Computed values

rhombohedral Sb in R3̄m, -1% biaxial strain in the (11-20) plane by DFT-r2SCAN => lattice constant a 4.314 Å, lattice constant c 11.50 Å, density 6.494 g/cm³, mean distance to the nearest neighbour 2.909 Å, shortest distance from Sb to its first shell of neighbours 2.909 Å, longest distance from Sb to its first shell of neighbours 2.922 Å; vs measured: unstrained Sb (A7, R-3m): a = 4.307, c = 11.273 Å (299 K); unstrained Sb (R-3m): density = 6.7 g/cm³ (cast)
GaSc₅N₆ in P2/m by DFT-HSE06 => lattice constant a 5.463 Å, lattice constant b 3.144 Å, lattice constant c 7.689 Å, density 4.760 g/cm³, mean distance to the nearest neighbour 2.206 Å, β of the conventional cell 90.63 °
CrB-type YCo in Cmcm by DFT-r2SCAN => lattice constant a 4.613 Å, lattice constant b 7.986 Å, lattice constant c 4.520 Å, density 5.897 g/cm³, mean distance to the nearest neighbour 2.576 Å, mean distance from Y to its 6 nearest neighbours 2.892 Å; vs measured: a = 4.106, b = 10.358, c = 3.906 Å (single-crystal and powder diffraction, on the paper's own axes)
SrBiO3 in R-3 by DFT-HSE06 => lattice constant a 6.081 Å, lattice constant c 14.58 Å, density 7.352 g/cm³, mean distance to the nearest neighbour 2.201 Å, mean distance from Bi to its 6 nearest neighbours 2.210 Å
α-PbO2-type TiO₂, +1.2% uniaxial strain along [010] by DFT-r2SCAN => lattice constant a 4.524 Å, lattice constant b 5.580 Å, lattice constant c 4.883 Å, density 4.304 g/cm³, mean distance to the nearest neighbour 1.868 Å, shortest distance from Ti to its first shell of neighbours 1.868 Å; vs measured: TiO2 (Pbcn): a = 4.531, b = 5.501, c = 4.906 Å (powder, on the paper's own axes); unstrained TiO2 (TiO2 II (α-PbO2 type), Pbcn): density = 4.329 g/cm³
Cd₃MgSSe₃ in R3m, -1% biaxial strain in the (0001) plane by DFT-HSE06 => lattice constant a 4.223 Å, lattice constant c 42.13 Å, density 4.828 g/cm³, mean distance to the nearest neighbour 2.580 Å, shortest distance from Mg to its first shell of neighbours 2.575 Å, longest distance from Mg to its first shell of neighbours 2.577 Å
Pb2O3 in R-3 by DFT-PBEsol => lattice constant a 5.766 Å, density 9.182 g/cm³, mean distance to the nearest neighbour 2.212 Å, mean distance from Pb to its 3 nearest neighbours 2.260 Å; vs measured: Pb2O3 (P21/c): density = 10.05 g/cm³ (298 K)
Pb₆SeTe₅ in C2/m by DFT-PBEsol => lattice constant a 7.821 Å, lattice constant b 13.55 Å, lattice constant c 7.828 Å, density 8.324 g/cm³, mean distance to the nearest neighbour 3.139 Å, β of the conventional cell 109.5 °
CdZn4Te5 in P3m1, -1% biaxial strain in the (0001) plane by DFT-r2SCAN => lattice constant a 4.325 Å, lattice constant c 36.34 Å, density 5.708 g/cm³, mean distance to the nearest neighbour 2.660 Å, shortest distance from Cd to its first shell of neighbours 2.770 Å, longest distance from Cd to its first shell of neighbours 2.814 Å
SnPtSeS₂ in C2/m, -2.25% biaxial strain in the (010) plane by r2SCAN+rVV10 => lattice constant a 14.75 Å, lattice constant b 3.663 Å, lattice constant c 9.375 Å, density 6.422 g/cm³, mean distance to the nearest neighbour 2.388 Å, shortest distance from S to its first shell of neighbours 2.344 Å
AgNi2VS4 in P-42m, +2.4% uniaxial strain along [110] by DFT-r2SCAN => lattice constant a 5.355 Å, lattice constant c 5.802 Å, density 4.039 g/cm³, mean distance to the nearest neighbour 2.254 Å, shortest distance from Ni to its first shell of neighbours 2.225 Å, longest distance from Ni to its first shell of neighbours 2.231 Å
Y₆C₃Se₂S in C2/m, at 4.5 GPa by DFT-r2SCAN => lattice constant a 6.419 Å, lattice constant b 11.12 Å, lattice constant c 6.756 Å, density 5.515 g/cm³, mean distance to the nearest neighbour 2.588 Å, shortest distance from S to its first shell of neighbours 2.820 Å